First-principles data

In3GaP4 in P-43m, No. 215 | r2SCAN+rVV10 | bulk modulus 75 GPa
YZnSn in Imma, No. 74, on the lattice of YZnPb | RPBE | density of states within about 0.2 eV of the Fermi level 0.718 states/eV per atom
SbSeI in Pnma, No. 62, -2.4% biaxial strain in the (100) plane | PBE+D3(BJ) | volume 29.8 Å³/atom; vs observed: unstrained SbSeI (Pnma): volume = 31.15 Å³/atom (diffraction)
Al4C2Ge in R3m | SCAN | theoretical band gap 0.00 eV
zinc blende InSb | LDA | volume 34.0 Å³/atom; vs observed: volume = 33.98 Å³/atom (diffraction)
SrPbZr2O6 in P4/mmm | r²SCAN | theoretical band gap 3.58 eV
W2Mo2STe7 in Pm, -1% uniaxial strain along [100] | rev-vdW-DF2 (remark: doubtful) | mean electron mass 0.52 m_e
TiCu in R-3m, No. 166 | EAM (force field) (remark: doubtful: it relaxed to a cell whose proportions differ from the given one's by over 8%; without LO-TO splitting) | top optical phonon 283 cm-1